Q: What does r2SCAN give for SnGa2Sr (space group Pnma)?
A: The 450 nm reflectance is 57 %, the 550 nm reflectance is 59 %, the 633 nm reflectance is 62 % and the 650 nm reflectance is 63 %.

Task: estimate the r2SCAN result for Ir3Rh3V2 (space group Amm2).
Answer: V 3d contribution to N(EF) in states per eV per V atom 0.35, Rh 4d contribution to N(EF) in states per eV per Rh atom 0.46 and Ir 5d contribution to N(EF) in states per eV per Ir atom 0.36

Task: estimate the HSE06 result for PtTe2 (space group Pnma).
Answer: calculated E_gap 0.00 eV
As measured, PtTe2 (layered 1T, P-3m1) has a band gap of 0.5 eV (monolayer, scanning tunneling spectroscopy).

Task: estimate the r2SCAN result for Mg2Rh5B3 (space group P4/mbm).
Answer: plasma frequency 4.13 eV, root mean square (RMS) electron velocity on the Fermi surface 5.45 ×10⁵ m/s, ρ0 × λ 17.1 ×10⁻¹⁶ Ω m², plasma frequency along the direction where it is lowest 3.56 eV, max. plasma freq. 5.09 eV and ρλ product along the best axis 11.7 ×10⁻¹⁶ Ω m²